{"compound": "YTi₂S₄I", "space_group": "P4/mmm", "method": "r2SCAN", "density of electronic states g(E) within roughly 0.2 eV on either side of the Fermi level [states/eV per atom]": 0.468}
{"compound": "MgHfSc₂", "space_group": "Pmm2", "system": "at 8 gigapascals", "method": "PBEsol", "density of electronic states g(E) within roughly 0.2 eV on either side of the Fermi level [states/eV per atom]": 1.279}
{"compound": "In₂Sb₂PAs₃", "space_group": "Pmm2", "system": "[010]–[001] shear strain: +3.38%", "method": "PBEsol", "remark": "doubtful", "density of electronic states g(E) within roughly 0.2 eV on either side of the Fermi level [states/eV per atom]": 0.269}
{"compound": "PtNiGeSi", "space_group": "Pm", "system": "+3% equibiaxial strain in (001)", "method": "PBE", "density of electronic states g(E) within roughly 0.2 eV on either side of the Fermi level [states/eV per atom]": 0.331, "elastic strain energy [meV per atom]": 17.15, "direction-averaged in-plane stress σip (positive for tension) [GPa]": 6.004}
{"compound": "Cu₂SeI₂", "space_group": "Pmmm", "method": "r2SCAN+D3(BJ)", "density of electronic states g(E) within roughly 0.2 eV on either side of the Fermi level [states/eV per atom]": 0.926}
{"compound": "MoTe₂", "space_group": "Pnnm", "method": "SCAN", "remark": "doubtful", "density of electronic states g(E) within roughly 0.2 eV on either side of the Fermi level [states/eV per atom]": 0.206}
{"compound": "IrPtAgAl", "space_group": "P4mm", "system": "lattice fixed to that of CoPtAgAl", "method": "PBE", "density of electronic states g(E) within roughly 0.2 eV on either side of the Fermi level [states/eV per atom]": 0.535, "mean Fermi velocity ⟨vF⟩ [10⁵ m/s]": 5.169, "free-carrier plasma energy averaged over all directions [eV]": 5.564, "in-plane Drude plasma frequency [eV]": 5.993, "Drude plasma energy ħω_p along the c axis [eV]": 4.588, "direction-averaged ρλ [10⁻¹⁶ Ω m²]": 9.913}
{"compound": "Pt₂Pd₃Ge₂Si₃", "space_group": "P3m1", "system": "at 5 gigapascals", "method": "r2SCAN", "density of electronic states g(E) within roughly 0.2 eV on either side of the Fermi level [states/eV per atom]": 0.381}
{"compound": "Cr₄C₃N", "space_group": "Pm-3m", "method": "r2SCAN+rVV10", "remark": "not the ground state", "density of electronic states g(E) within roughly 0.2 eV on either side of the Fermi level [states/eV per atom]": 0.342, "spin polarization ratio near the Fermi energy [%]": 45.66, "highest spin moment of any atom [μB]": 2.303}
{"compound": "InTe", "space_group": "Fm-3m", "system": "at 1 GPa", "method": "LDA", "density of electronic states g(E) within roughly 0.2 eV on either side of the Fermi level [states/eV per atom]": 0.439}
{"compound": "Li₂AuBi", "space_group": "F-43m", "method": "WC", "density of electronic states g(E) within roughly 0.2 eV on either side of the Fermi level [states/eV per atom]": 0.132}
{"compound": "L12 Ni₃Fe", "experimental value": "ordered moment 2.97 μB (for Fe, neutron diffraction)", "method": "LDA", "density of electronic states g(E) within roughly 0.2 eV on either side of the Fermi level [states/eV per atom]": 0.821, "spin polarization ratio near the Fermi energy [%]": -60.13, "highest spin moment of any atom [μB]": 2.757}
{"compound": "TaSnSe₄", "space_group": "P-3m1", "system": "+3% equibiaxial strain in (0001)", "method": "PBE", "density of electronic states g(E) within roughly 0.2 eV on either side of the Fermi level [states/eV per atom]": 0.395}
{"compound": "WReSe4", "space_group": "P-6m2", "method": "LDA", "density of electronic states g(E) within roughly 0.2 eV on either side of the Fermi level [states/eV per atom]": 0.614}
{"compound": "W₃Ta₃PtAg", "space_group": "Pmmm", "system": "-2.25% equibiaxial strain in (001)", "method": "r2SCAN", "density of electronic states g(E) within roughly 0.2 eV on either side of the Fermi level [states/eV per atom]": 0.765, "direction-averaged in-plane stress σip (positive for tension) [GPa]": -9.228}
{"compound": "Ag2Hg", "space_group": "P6/mmm", "method": "PBE+D3(BJ)", "density of electronic states g(E) within roughly 0.2 eV on either side of the Fermi level [states/eV per atom]": 0.299, "mean Fermi velocity ⟨vF⟩ [10⁵ m/s]": 12.40}